First-principles data

[r2SCAN+U+rVV10] orthorhombic bismuth cobalt oxide (Bi2Co2O5) [Pccn]: density ρ = 7.51 g/cc, E_hull (compound itself excluded from the hull) = 56 meV atom⁻¹
[r2SCAN] V3C2 [Cmcm]: net magnetic moment μ = 0.0 μB/atom
[r2SCAN+DMFT at 600 K with a fixed double counting] rhombohedral titanium manganese hydride (TiMnH) [R3], double counting: fixed, bands: r2scan, kelvin: 600: magnetic-ion character at the poorer band edge in DMFT, set to 0 if gapless or if a wide band determines the gap = 0.00 %
[r2SCAN] orthorhombic Ga3O2N [Pmma]: density ρ = 5.43 g/cc, cohesive energy of the solid = 4.49 eV atom⁻¹
[a photovoltaic cell's simulation (drift-diffusion, with HSE06's gap and AMSET on r2SCAN's bands)] CdGeN2 [P41212]: PCE under a 520 nm laser = 6.4 %, fill factor under 520 nm laser illumination = 54 %, zero-bias spectral responsivity (SR) at a laser wavelength of 520 nm = 78 mA/W, Voc (520 nm laser) = 1.54 V
[r2SCAN+U] monoclinic titanium vanadium oxide (Ti2VO6) [P2_1/c]: bulk modulus K = 224 GPa
[r2SCAN] orthorhombic yttrium aluminum silicide (Y2AlSi2) [Immm]: density ρ = 4.26 g/cc, E_hull (compound itself excluded from the hull) = -6 meV atom⁻¹, cohesive energy of the solid = 5.02 eV atom⁻¹, density of states at the Fermi energy = 0.45 per eV per atom
[r2SCAN] tetragonal copper gallium oxide (CuGaO) [P4/nmm]: net magnetic moment μ = 0.0 μB/atom
[r2SCAN+U+rVV10] CuMoO3 [R-3m]: net magnetic moment μ = 0.0 μB/atom
[r2SCAN+rVV10] monoclinic bismuth oxide (BiO2) [C2/c]: ΔHf = -1.2 eV atom⁻¹
[r2SCAN] monoclinic magnesium zinc sulfide (MgZn3S4) [C2]: bulk modulus K = 83 GPa
[r2SCAN] YAg2ScO4 [Pnnm]: net magnetic moment μ = 0.0 μB/atom
[r2SCAN] CeLu2MgN4 [Cmmm]: net magnetic moment μ = 0.0 μB/atom
[r2SCAN] monoclinic Sn3BN5 [P2/m]: density ρ = 6.99 g/cc, cohesive energy of the solid = 4.55 eV atom⁻¹
[r2SCAN] triclinic bismuth indium oxide (BiInO3) [P-1]: volume = 15 A^3/atom [measured: BiInO3 (Pna21): volume 13.99 Å³/atom (diffraction)]
[PBEsol] monoclinic Fe2AsP [P2_1/m]: bulk modulus K = 202 GPa
[r2SCAN+rVV10] orthorhombic nickel gallium sulfide (NiGaS2) [I2_12_12_1]: density ρ = 4.50 g/cc, E_hull (compound itself excluded from the hull) = 52 meV atom⁻¹, cohesive energy of the solid = 4.14 eV atom⁻¹, density of states at the Fermi energy = 0.07 per eV per atom
[r2SCAN+rVV10] CuHfTaTe5 [P21/m]: ΔHf = -0.5 eV atom⁻¹
[r2SCAN] cubic rhodium iridium sulfide (RhIr2S4) [Fd-3m]: maximum local magnetic moment = 0.72 μB, spontaneous magnetization = 0.00 T, min(E_non-FM) − EFM = -15 meV per magnetic atom
[r2SCAN+rVV10] monoclinic strontium tin carbide (Sr2SnC3) [C2/m]: density ρ = 4.12 g/cc, E_hull (compound itself excluded from the hull) = 137 meV atom⁻¹, cohesive energy of the solid = 5.33 eV atom⁻¹, density of states at the Fermi energy = 0.12 per eV per atom
[r2SCAN] NaAgF2 [P63/mmc]: calculated band gap Eg = 2.0 eV
[r2SCAN] orthorhombic niobium tungsten cobalt boride (Nb2WCoB3) [Cmcm], (0 1 0) face: E_surf = 3.4 J m⁻²
[r2SCAN+U] triclinic LiNi3P2O8 [P-1]: net magnetic moment μ = 0.0 μB/atom
[r2SCAN] monoclinic GeIrO3 [Pm]: net magnetic moment μ = 0.0 μB/atom
[r2SCAN+rVV10] trigonal Te2SeO9 [P-3c1], (01-13) face (remark: may be polar): E_surf = 1.3 J m⁻²
[r2SCAN] tetragonal Al4HfGeSb [P4/nmm]: volume = 19 A^3/atom
[r2SCAN] YMnCoSi2 [P4/nmm]: net magnetic moment μ = 0.0 μB/atom
[HSE06] Ag26W7O34 [P2]: calculated minimum direct band gap = 1.53 eV, density ρ = 7.26 g/cc, E_hull (compound itself excluded from the hull) = 31 meV atom⁻¹
[r2SCAN] monoclinic Be3Zn3Se4S2 [Cm]: net magnetic moment μ = 0.0 μB/atom
[r2SCAN] Y5Fe4CoB5 [P4/n]: ΔHf = -0.3 eV atom⁻¹
[r2SCAN+U] rhombohedral Co2SrGeO6 [R-3]: ΔHf = -1.9 eV atom⁻¹
[r2SCAN+rVV10] tetragonal intermetallic ScHg2Sn [I4/mmm]: bulk modulus K = 75 GPa